Calculated properties

At the DFT (PBEsol) level, CaMgFeH<sub>6</sub> [No. 216] shows a volume of 8 Å³ per atom. According to DFT (PBEsol), GeSiSb<sub>2</sub>O [No. 9] (-2% uniaxial strain along [001]) has a volume of 23 Å³ per atom. According to DFT-LDA, Fe2CoPd3Ni2 [Pmmm] (-1.5% biaxial strain in the (100) plane) has a volume of 12 Å³ per atom. According to DFT (PBE), ordered SnS<sub>0.5</sub>Se<sub>0.5</sub> [No. 166] (at 2 GPa) has a volume of 25 Å³ per atom. According to PET-OMat-S (machine-learned potential), NbRh3 [Pm-3m] has a volume of 15 Å³ per atom. Experimentally, it has a volume of 14.34 Å³/atom (diffraction). At the DFT (PBEsol) level, KTaF<sub>6</sub> [No. 132] shows a volume of 17 Å³ per atom. At the PBE+D3(BJ) level, 3R-MoSSe shows a volume of 18 Å³ per atom. According to SevenNet-l3i5+D3(BJ) (machine-learned potential), sinoite (Si<sub>2</sub>N<sub>2</sub>O) (+1% biaxial strain in the (001) plane) has a volume of 12 Å³ per atom. In experiments on unstrained Si2N2O (Cmc21), the volume is 11.76 Å³/atom (diffraction). According to r2SCAN meta-GGA, W3Mo5N8 [Pm] has a volume of 10 Å³ per atom. According to PET-MAD-S 1.6+D3(BJ) (machine-learned potential), ordered In<sub>0.5</sub>Ga<sub>0.5</sub>S [No. 186] (-1.5% biaxial strain in the (0001) plane) has a volume of 23 Å³ per atom. At the revPBE level, NaCl-type NaH shows a volume of 15 Å³ per atom. In experiments on it, the volume is 14.53 Å³/atom (diffraction). At the PET-OMAD-S (machine-learned potential) level, LiAs [No. 194] shows a volume of 16 Å³ per atom. Experimentally, LiAs (P21/c) has a volume of 18.01 Å³/atom (diffraction). At the PET-OMat-S (machine-learned potential) level, LaIrGe<sub>3</sub> [No. 107] shows a volume of 20 Å³ per atom. According to DFT (PBEsol), MgGeN<sub>2</sub> [No. 156] has a volume of 12 Å³ per atom. According to DFT (PBE), Ta<sub>2</sub>NbC<sub>3</sub> [No. 71] has a volume of 11 Å³ per atom. According to PET-OMAD-S (machine-learned potential), ordered Cd<sub>0.5</sub>Zn<sub>0.5</sub>S<sub>0.75</sub>Se<sub>0.25</sub> [No. 156] (-3% biaxial strain in the (0001) plane) has a volume of 22 Å³ per atom. According to rigid-ion Morse (force field), ordered Sn<sub>0.25</sub>Ge<sub>0.25</sub>Si<sub>0.5</sub>O<sub>2</sub> [No. 35] (+3.6% uniaxial strain along [100]) has a volume of 10 Å³ per atom. At the DFT (PBEsol) level, ordered Sn<sub>0.5</sub>Ge<sub>0.5</sub>S<sub>1.5</sub>Se<sub>0.5</sub> [No. 46] shows a volume of 22 Å³ per atom. According to PET-OMat-S (machine-learned potential), NiCu<sub>2</sub>Al [No. 10] (-0.5% biaxial strain in the (001) plane) has a volume of 12 Å³ per atom. At the MACE-MPA-0 (machine-learned potential) level, ordered Sn<sub>0.25</sub>Si<sub>0.75</sub> [No. 160] shows a volume of 24 Å³ per atom. At the DFT (PBE) level, Ti4PtSi3 [Pm] (-1.5% uniaxial strain along [001]) shows a volume of 16 Å³ per atom. At the PET-OMat-S+D3(BJ) (machine-learned potential) level, vacancy-ordered double perovskite Cs<sub>2</sub>TiCl<sub>6</sub> shows a volume of 30 Å³ per atom. As measured, it has a volume of 29.64 Å³/atom (diffraction). According to r2SCAN meta-GGA, NbWAl<sub>10</sub> [No. 148] (-2% uniaxial strain along [0001]) has a volume of 15 Å³ per atom. At the MACE-MPA-0 (machine-learned potential) level, KScRu<sub>2</sub>O<sub>6</sub> [No. 38] shows a volume of 13 Å³ per atom.